First-principles data

| crystal | symmetry | observed | theory | result |
|---|---|---|---|---|
| In₂ZrBr₃Cl₃ | P1, no. 1 | - | r²SCAN+rVV10 | volume 29.6 Å^3/atom |
| GaO(OH) | R3m | - | PBEsol | net magnetization 0.00 μ_B/atom |
| strontium lanthanum silver bromide SrLaAgBr₆ | P6̄, no. 174 | - | r2SCAN | calculated VBM–CBM gap 3.45 eV |
| NaPb₂SbTe₄ | Cmmm, no. 65 | - | r2SCAN | clamped-ion dielectric permittivity ε(∞) 18.26 |
| LuBr3 | P63/mmc | - | HSE06+D3 | net magnetization 0.00 μ_B/atom |
| lithium magnesium oxide Li₂Mg₂O₃ | R3̄m, no. 166 | - | HSE06 | volume 8.6 Å^3/atom |
| trilithium niobate (Li₃NbO₄) | Pmn2₁, no. 31 | - | HSE06 | calculated VBM–CBM gap 7.12 eV |
| zirconium tritelluride (ZrTe₃) | P2₁/m, no. 11 | volume 28.95 Å³/atom (293 K, diffraction) | LDA | volume 27.4 Å^3/atom |